DFT results

compound & space group & theory & result & experiment \\
\hline
FeMoO3 & No. 62 & r2SCAN+U & energy of formation -1.8 eV per atom & - \\
La5In3Br & No. 193 & DFT-r2SCAN & volume 32 Å³ per atom & volume = 31.74 Å³/atom (293 K, diffraction) \\
K2AuAs & No. 63 & DFT-PBE & net moment 0.0 μB per atom & - \\
Cs2PdBr4 & No. 123 & DFT-r2SCAN & energy of formation -1.4 eV per atom & - \\
LiHo(CN2)2 & C2/m & r2SCAN+rVV10 & density 3.89 g/cm³; energy above competing phases 32 meV/atom & - \\
Mg3O(CN2)2 & No. 160 & DFT-r2SCAN & net moment 0.0 μB per atom & - \\
AuCl & No. 67 & r2SCAN, on the structure from r2SCAN+D4, of the electrons alone & refractive index in r2SCAN 2.207; birefringence in r2SCAN 0.409 & - \\
K2TiS3 & No. 36 & DFT-PBE & theoretical band gap 1.2 eV & - \\